Computed values

Within GFN1-xTB (tight binding), InN (space group F-43m, no. 216) is found to have a volume of 17 Å³ per atom. Experiment gives InN (P63mc) a volume of 15.39 Å³/atom (diffraction).
ZnAlAsSe (space group R3m, no. 160) was studied in PBEsol+D3, where its volume equals 22 Å³ per atom.
Within r2SCAN+rVV10, Ba2SnMnO6 (space group Fm-3m, no. 225) (remark: not the ground state) is found to have a volume of 13 Å³ per atom.
BaCu (space group Cmcm, no. 63) was studied in PBEsol, where its volume equals 31 Å³ per atom.
NbTi3C2Si2 (space group Pmm2, no. 25) was studied in SOGGA, where its volume equals 13 Å³ per atom.
Within r2SCAN+SOC, Cu2CdSiSeTe3 (space group Cm, no. 8) is found to have a volume of 27 Å³ per atom.
Within HSE06, SrCu3S2O2 (space group Amm2) (remark: doubtful: it relaxed to a cell whose proportions differ from the given one's by over 8%) is found to have a volume of 17 Å³ per atom.
BaSrC2O6 (space group P2_1/m, no. 11) was studied in HSE06, where its volume equals 15 Å³ per atom.
Within r2SCAN+SOC, Nb3ZnPt4 (space group I4/mmm, no. 139) is found to have a volume of 16 Å³ per atom.
Within r2SCAN, KNaMg2P2 (space group P4mm, no. 99) is found to have a volume of 23 Å³ per atom.
ZnGaAlS2O2 (space group C2, no. 5) was studied in r2SCAN, where its volume equals 16 Å³ per atom.
SrZn2O3 (space group Immm, no. 71) was studied in rigid-ion Morse (force field), where its volume equals 12 Å³ per atom.
Within PBEsol, Hf2ZnGa (space group Fm-3m, no. 225) is found to have a volume of 18 Å³ per atom.
W3MoS3Se5 (space group P3m1, no. 156) (at 3 GPa) was studied in rVV10, where its volume equals 19 Å³ per atom.
Ti3Se (space group Cmcm, no. 63) was studied in SevenNet-0 (machine-learned potential) (remark: doubtful: it relaxed to a cell whose proportions differ from the given one's by over 8%), where its volume equals 17 Å³ per atom.
CoPtNi4 (space group P2/m) was studied in HSE06 (remark: doubtful: it relaxed to a cell whose proportions differ from the given one's by over 8%), where its volume equals 12 Å³ per atom.
Within r2SCAN, SrRhSb (space group P6_3/mmc, no. 194) is found to have a volume of 27 Å³ per atom.
Within LDA, MgCdV2O7 (space group C2, no. 5) is found to have a volume of 12 Å³ per atom.
KRbIn2As2O (space group Cm, no. 8) was studied in HSE06, where its volume equals 27 Å³ per atom.
YScGa (space group P4/nmm, no. 129) was studied in PBEsol, where its volume equals 23 Å³ per atom.
Within HSE06, CaCuO2 (space group P4/mmm) (+2% uniaxial strain along [100]) is found to have a volume of 12 Å³ per atom.
8H-ZnS (space group P6_3mc, no. 186) (+0.8% biaxial strain in the (11-20) plane) was studied in vdW-DF-C09, where its volume equals 20 Å³ per atom. When unstrained ZnS (8-layer polytype, P63mc) is measured, the volume is 19.71 Å³/atom (diffraction).
Sc6CuAuIn4 (space group I4/mmm, no. 139) was studied in PET-OMat-S (machine-learned potential), where its volume equals 21 Å³ per atom.
Au2InAlS2Se2 (space group C2, no. 5) was studied in PBEsol, where its volume equals 24 Å³ per atom.
CoPdAg2In (space group P3m1, no. 156) was studied in MACE-MPA-0 (machine-learned potential), where its volume equals 19 Å³ per atom.
Within LDA, SrAl (space group Cmcm) is found to have a volume of 31 Å³ per atom.
Within r2SCAN, In2Te (space group Cmcm, no. 63) (+2% biaxial strain in the (100) plane) is found to have a volume of 32 Å³ per atom.
Within PBEsol, ScAl4Sb3P2 (space group P1, no. 1) is found to have a volume of 26 Å³ per atom.
Within EAM (force field), TiTaCu (space group P4/nmm, no. 129) (at 6 GPa) is found to have a volume of 15 Å³ per atom.
Within SevenNet-l3i5 (machine-learned potential), Ta2Si (space group I4/mcm, no. 140) is found to have a volume of 16 Å³ per atom.
Within PET-MAD-S 1.6 (machine-learned potential), AgIn5Te8 (space group P-42m, no. 111) is found to have a volume of 36 Å³ per atom.
Within HSE06, YHfCu4Al2 (space group P-6m2, no. 187) is found to have a volume of 16 Å³ per atom.